Simulation summary

- trigonal Cr5Se6S2 [#164]: DFT (r2SCAN) net magnetic moment μ 0.62 μB/atom
- tetragonal LaRhAl6 intermetallic [#123]: r2SCAN+rVV10 G 57 GPa, E 142 GPa
- Sc2Ni2Zn [Immm]: DFT (r2SCAN) net magnetic moment μ 0.00 μB/atom
- orthorhombic perovskite CaZrS3: r2SCAN+rVV10 ρ 3.43 g/cm^3, E_hull (compound itself excluded from the hull) 19 meV/atom, E_coh per atom 5.54 eV per atom
- V2P3O10 [P21/m]: r2SCAN+U G 60 GPa, E 154 GPa
- rhombohedral MoSe2 (molybdenum selenide) [#160]: full matrix elements in PBEsol, on HSE06's bands (remark: not converged) electron mobility calculated with full electron–phonon matrix elements 450 cm² V⁻¹ s⁻¹
- Zn4MnSe4S [Imm2]: DFT (r2SCAN) maximum magnetic moment on an individual atom 4.19 Bohr magnetons, saturation magnetisation μ_0M_s 0.00 T, energy by which FM order is favored over the best competing order -50 meV per magnetic atom
- orthorhombic HoCoGe3 (holmium cobalt germanide) [#65]: DFT (r2SCAN) ρ 8.31 g/cm^3, E_hull (compound itself excluded from the hull) 0 meV/atom, DOS at EF 0.52 per eV per atom
- trigonal ZrNb3Al2C2 (zirconium niobium aluminum carbide) [#156]: DFT (r2SCAN) electrical resistivity of a square nanowire 8 nm wide at 300 K (r2SCAN, with any SOC correction) 34.2 uOhm cm, Drude relaxation time at 300 K (r2SCAN, with any spin-orbit correction) 12.3 fs, phonon-limited resistivity at 77 K from the Ziman formula (r2SCAN, including any spin-orbit correction) 2.84 uOhm cm, plasma frequency (r2SCAN, with any SOC correction) 3.63 eV, (1/ρ)(dρ/dT) of the phonon-limited resistivity at 300 K in r2SCAN with any SOC correction 0.417 % per K, r2SCAN electrical resistivity anisotropy ratio (max/min, including any SOC correction) 3.66
- orthorhombic YVO2(SeO3)2 [#39]: r2SCAN+rVV10 computed Eg 1.44 eV [experiment: band gap 2.7 eV (powder, UV-vis diffuse reflectance)]
- hexagonal Sc2MgO (scandium magnesium oxide) [#194]: DFT (r2SCAN) mean atomic volume 17.4 Å³ per atom
- Ba2NiUO6 [Fm-3m], gap: own, wavelength: 193, period: 100, width: 30, height: 150: r2SCAN+U, with independent particles n (film, λ = 193 nm) 2.05, k_film(193 nm) 0.57